Calculated properties

We ran optB88-vdW on Pt₃Nb₂SSe₉ in P3m1 and found that its calculated E_gap is 0.00 eV. When AlNiCoFe in P4mm (sheared by +1.5% between the [100] and [001] axes) is calculated with PBEsol, the calculated E_gap is 0.00 eV. When PdCs₂F₆ in Fm3̄m is calculated with PBE, the calculated E_gap is 2.29 eV. When TaSr₃LiO₆ in R3̄c is calculated with PBE0@PBE, the calculated E_gap is 6.33 eV. We ran HSE06@PBE on AgNaClBr in R3m (biaxial ε∥ = +2%, (0001) plane) and found that its calculated E_gap is 3.52 eV. When YLaS₃ in P3m1 (+1.2% uniaxial strain parallel to [0001]) is calculated with GW (G0W0@PBE), the calculated E_gap is 3.29 eV. Experimentally, unstrained YLaS3 (P21/m) has a band gap of 2.0 eV (at an unstated temperature). When HfLi₈O₆ in R3̄ (+2% uniaxial strain parallel to [0001]) is calculated with GLLB-SC, the calculated E_gap is 8.79 eV. When K₂S in P6₃/mmc is calculated with LDA, the calculated E_gap is 2.27 eV. When PbCdS2 in P3m1 (at 2 GPa) is calculated with HSE06, the calculated E_gap is 1.79 eV. We ran LDA on MnSr₂O₃Cl in P4/nmm ((100)-layered antiferromagnetic order) and found that its calculated E_gap is 0.00 eV. We ran HSE06@PBE on monoclinic ZrO2 in P21/c (-1.5% biaxial strain in the (010) plane) and found that its calculated E_gap is 5.54 eV. Experimentally, unstrained ZrO2 (P21/c) has a band gap of 5.5 eV. We ran HSE06 on ordered Mg₀.₅Zn₀.₅O in Pmn2₁ and found that its calculated E_gap is 3.47 eV. In the lab, Mg0.5Zn0.5O (alloy) shows a band gap of 4.5 eV (film). When Ag₃BrI₂ in P3̄m1 is calculated with HSE06, the calculated E_gap is 1.39 eV. We ran HSE06@PBE on HfWO5 in Pm (remark: doubtful: the cell's symmetry or starting geometry may have kept it from a lower structure) and found that its calculated E_gap is 3.27 eV. When K2HgZnAs2 in P-6m2 is calculated with r2SCAN, the calculated E_gap is 0.00 eV. When h-BN (-1% uniaxial strain parallel to [11̄00]) is calculated with HSE06@PBE (remark: doubtful: the cell may not be fully relaxed), the calculated E_gap is 4.83 eV. When unstrained BN (h-BN, P63/mmc) is measured, the band gap is 5.9 eV (approximate).